Within PBEsol, Cd at the In position ($\mathrm{Cd_{In}}$) (site 1 of 2) in defect chalcopyrite ZnIn$_2$Se$_4$ (1 in 10) is found to have a lattice constant a of 5.675 Å, a c-axis lattice parameter of 11.45 Å, a mean dopant–neighbour distance over the 4 closest atoms of 2.631 Å and a volume change per atom of -0.615 %.

Within PBEsol, GaAlNAs (P3m1) is found to have a lattice constant a of 3.519 Å and a c-axis lattice parameter of 5.996 Å.

Within r2SCAN, Ta at the Cr position ($\mathrm{Ta_{Cr}}$) in hexagonal Rb$_3$Cr$_2$Cl$_9$ (P6$_3$/mmc, hexagonal) (1 in 4) is found to have a lattice constant a of 7.059 Å, a c-axis lattice parameter of 17.97 Å, a mean dopant–neighbour distance over the 6 closest atoms of 2.441 Å and a volume change per atom of 2.050 %.

Within PBE, Lu4P2S3 (P-6m2) is found to have a lattice constant a of 8.060 Å and a c-axis lattice parameter of 3.736 Å.

Within r2SCAN, Pb at the In position ($\mathrm{Pb_{In}}$) in rhombohedral InGaAsBi (R3m, rhombohedral) (1 in 7) is found to have a lattice constant a of 4.433 Å, a c-axis lattice parameter of 21.64 Å, a mean dopant–neighbour distance over the 4 closest atoms of 2.881 Å and a volume change per atom of 1.698 %.

rhombohedral InGaNAs (R3m, rhombohedral) was studied in r2SCAN, where its lattice constant a equals 3.696 Å, its c-axis lattice parameter equals 19.41 Å, its ρ equals 5.934 g/cm³, its average nearest-neighbor distance ⟨d$_{NN}$⟩ equals 2.244 Å and its shortest nearest-neighbor distance equals 2.162 Å.

Experimentally, LiHg (Pm-3m) has a = 3.286 Å (B2). Within r2SCAN, CsCl-type LiHg (Pm-3m) is found to have a lattice constant a of 3.293 Å.

Al at the Sn position ($\mathrm{Al_{Sn}}$) in tetragonal ZrNiSn (I$\bar{4}$m2, tetragonal) (under -1% of biaxial strain in the (001) plane, 1 in 8) was studied in PBEsol, where its lattice constant a equals 4.249 Å, its c-axis lattice parameter equals 6.081 Å, its mean dopant–neighbour distance over the 4 closest atoms equals 2.577 Å and its volume change per atom equals -0.238 %.

Measurements on Pt2Ge (P-62m) find a = 6.683, c = 3.527 Å (Fe2P type). Within PBEsol, Fe2P-type Pt2Ge (P-62m) is found to have a lattice constant a of 6.786 Å, a c-axis lattice parameter of 3.432 Å, a ρ of 16.84 g/cm³, an average nearest-neighbor distance ⟨d$_{NN}$⟩ of 2.484 Å and a mean separation ⟨d⟩ between germanium and its 9 closest neighbors of 2.618 Å.

Within PBEsol, Mg3ZnS4 (P-6m2) is found to have a lattice constant a of 4.220 Å, a c-axis lattice parameter of 10.57 Å, a ρ of 2.715 g/cm³, an average nearest-neighbor distance ⟨d$_{NN}$⟩ of 2.436 Å and a shortest nearest-neighbor distance of 2.436 Å.

Fe at the Mn position ($\mathrm{Fe_{Mn}}$) in rhombohedral Mn$_2$Co$_4$TlGa (R$\bar{3}$m, rhombohedral) (1 in 8) was studied in PBE, where its lattice constant a equals 4.146 Å, its c-axis lattice parameter equals 20.64 Å, its mean dopant–neighbour distance over the 14 closest atoms equals 2.718 Å and its volume change per atom equals 0.052 %.

hexagonal TaSiC$_2$ (P6$_3$mc, hexagonal) was studied in PBE, where its lattice constant a equals 3.227 Å and its c-axis lattice parameter equals 11.06 Å.

Within PBE, orthorhombic SiGe (Pnma, orthorhombic) is found to have a lattice constant a of 6.530 Å, a cell length b of 3.946 Å and a c-axis lattice parameter of 6.845 Å.

Within r2SCAN, Co at the Cu position ($\mathrm{Co_{Cu}}$) in hexagonal ThCu$_2$ (P6/mmm, hexagonal) (8.33% Co) is found to have a lattice constant a of 4.311 Å, a c-axis lattice parameter of 3.566 Å, a mean dopant–neighbour distance over the 3 closest atoms of 2.545 Å and a volume change per atom of -0.200 %.

Te substituting for Sb in InAlSb2 (P-4m2) (1 in 16) was studied in r2SCAN, where its lattice constant a equals 4.507 Å, its c-axis lattice parameter equals 6.419 Å, its mean dopant–neighbour distance over the 4 closest atoms equals 2.864 Å and its volume change per atom equals 1.207 %.

Sn at the In position ($\mathrm{Sn_{In}}$) in chalcopyrite CuInSe$_2$ (12.5% Sn) was studied in PBE, where its lattice constant a equals 5.886 Å, its c-axis lattice parameter equals 11.84 Å, its mean dopant–neighbour distance over the 4 closest atoms equals 2.753 Å and its volume change per atom equals 0.836 %.

In3GaN4 (Pm) was studied in PBE, where its lattice constant a equals 5.647 Å, its cell length b equals 3.477 Å, its c-axis lattice parameter equals 6.053 Å, its ρ equals 6.569 g/cm³, its average nearest-neighbor distance ⟨d$_{NN}$⟩ equals 2.073 Å and its mean separation ⟨d⟩ between gallium and its 4 closest neighbors equals 2.017 Å.

Y substituting for Hf (site 1 of 2) in Hf3ZrO8 (Amm2) (1 in 6) was studied in r2SCAN, where its lattice constant a equals 3.572 Å, its cell length b equals 7.409 Å, its c-axis lattice parameter equals 10.44 Å, its mean dopant–neighbour distance over the 4 closest atoms equals 2.280 Å and its volume change per atom equals 3.243 %.

Within PBEsol, LiInO2 (R-3m) is found to have a lattice constant a of 3.175 Å and a c-axis lattice parameter of 14.95 Å.

Within PBE, tetragonal NiCuAl$_2$ (P4/mmm, tetragonal) is found to have a lattice constant a of 2.925 Å, a c-axis lattice parameter of 5.913 Å, a ρ of 5.782 g/cm³, an average nearest-neighbor distance ⟨d$_{NN}$⟩ of 2.524 Å and a shortest nearest-neighbor distance of 2.505 Å.

orthorhombic CuGaSSe (I2$_1$2$_1$2$_1$, orthorhombic) was studied in PBEsol, where its lattice constant a equals 5.427 Å, its cell length b equals 5.458 Å and its c-axis lattice parameter equals 10.85 Å.

N at the O position ($\mathrm{N_{O}}$) (next to 2 Mg) in orthorhombic MgSn$_4$GeO$_6$ (Pmm2, orthorhombic) (1 in 12) was studied in r2SCAN+rVV10, where its lattice constant a equals 3.800 Å, its cell length b equals 11.17 Å, its c-axis lattice parameter equals 4.669 Å, its mean dopant–neighbour distance over the 2 closest atoms equals 2.043 Å and its volume change per atom equals -0.241 %.

When MnAlGe (P4/nmm) is measured, a = 3.914 Å and the density is 5.65 g/cm³ (tetragonal). Cu2Sb-type MnAlGe (P4/nmm, tetragonal) was studied in PBEsol, where its lattice constant a equals 3.860 Å, its c-axis lattice parameter equals 5.829 Å, its ρ equals 5.912 g/cm³, its average nearest-neighbor distance ⟨d$_{NN}$⟩ equals 2.511 Å and its shortest nearest-neighbor distance equals 2.504 Å.

Within PBE, S at the Br position ($\mathrm{S_{Br}}$) in rhombohedral KBr (R$\bar{3}$m, rhombohedral) (under -2.4% of biaxial strain in the (111) plane, 1 in 16) is found to have a lattice constant a of 4.611 Å, a c-axis lattice parameter of 11.87 Å, a mean dopant–neighbour distance over the 6 closest atoms of 3.290 Å and a volume change per atom of 0.005 %.

Al at the Si position ($\mathrm{Al_{Si}}$) (next to 3 Nb, 9 Si and 2 Ta) in orthorhombic Ta$_2$NbSi$_6$ (C222, orthorhombic) (16.7% Al) was studied in r2SCAN, where its lattice constant a equals 4.801 Å, its cell length b equals 8.328 Å, its c-axis lattice parameter equals 6.646 Å, its mean dopant–neighbour distance over the 14 closest atoms equals 2.871 Å and its volume change per atom equals 2.046 %.

Pb at the Ga position ($\mathrm{Pb_{Ga}}$) (site 3 of 4) in trigonal Ga$_4$SbAs$_3$ (P3m1, trigonal) (1 in 16) was studied in PBEsol, where its lattice constant a equals 4.132 Å, its c-axis lattice parameter equals 13.52 Å, its mean dopant–neighbour distance over the 4 closest atoms equals 2.767 Å and its volume change per atom equals 2.440 %.

Al substituting for Ga (site 3 of 3) in Mg2ScGa3O8 (Cm) (1 in 6) was studied in PBE, where its lattice constant a equals 17.02 Å, its cell length b equals 3.270 Å, its c-axis lattice parameter equals 5.665 Å, its mean dopant–neighbour distance over the 5 closest atoms equals 1.865 Å and its volume change per atom equals -1.317 %.

Within PBEsol, Si substituting for Al in ZnAl2O4 spinel (Fd-3m) (25% Si) is found to have a lattice constant a of 8.167 Å, a mean dopant–neighbour distance over the 6 closest atoms of 1.821 Å and a volume change per atom of 1.861 %.

Within r2SCAN+D3(BJ), monoclinic W$_5$S$_4$Se$_2$Te$_4$ (Cm, monoclinic) is found to have a lattice constant a of 19.07 Å, a cell length b of 3.341 Å, a c-axis lattice parameter of 10.20 Å and a conventional-cell β of 93.45 degrees.

Within PBE+D3(BJ), P at the Te position ($\mathrm{P_{Te}}$) in hexagonal Ga$_2$TeSe (P$\bar{6}$m2, hexagonal) (1 in 8) is found to have a lattice constant a of 3.924 Å, a c-axis lattice parameter of 16.02 Å, a mean dopant–neighbour distance over the 3 closest atoms of 2.328 Å and a volume change per atom of -2.665 %.

Within PBE+D3(BJ), trigonal InGa$_3$Se$_4$ (P3m1, trigonal) is found to have a lattice constant a of 3.835 Å and a c-axis lattice parameter of 16.18 Å.

Within PBE, a sheet of WSSe is found to have a lattice constant a of 11.27 Å and a thickness between the outermost atoms of 3.250 Å.